[r2SCAN+rVV10] ZrS2, two-dimensional crystal: calculated E_g = 1.6 eV
[rev-vdW-DF2] PbZnSSe (space group P3m1, No. 156), +3% [0001] uniaxial strain: calculated E_g = 0.5 eV
[HSE06@PBE] Ca2HgB2O6 (space group R-3m): calculated E_g = 3.0 eV
[HSE06] MgGeN2 (space group R3m), +2% biaxial strain in the (0001) plane: calculated E_g = 1.0 eV; vs lab value: MgGeN2 (Pna21): band gap = 4.28 eV (film, optical transmittance)
[r2SCAN+rVV10] Ti2TaNbSi8 (space group Cm, No. 8): calculated E_g = 0.0 eV
[LDA] CaTiO3 (space group R3m): calculated E_g = 2.3 eV; vs lab value: CaTiO3 (orthorhombic perovskite, Pnma): band gap = 3.46 eV
[PBE] Ta2VN3 (space group P-6m2, No. 187): calculated E_g = 0.0 eV
[GW (G₀W₀@PBE)] zinc-blende GaP (space group F-43m): calculated E_g = 2.2 eV; vs lab value: band gap = 2.2 eV (zincblende, 300 K)
[PBE] Ge2SiN4 (space group Cc): calculated E_g = 2.8 eV
[r2SCAN] YAgOS (space group P3m1, No. 156): calculated E_g = 1.2 eV
[PW91] PdNiSi2 (space group P21/m), +1.5% biaxial strain in the (001) plane, other dimensions held: calculated E_g = 0.0 eV
[r2SCAN] Mo2Se3Te (space group P-3m1): calculated E_g = 0.3 eV; vs lab value: Mo2Se3Te (alloy, P63/mmc): optical gap = 1.42 eV (1 layer, photoluminescence peak)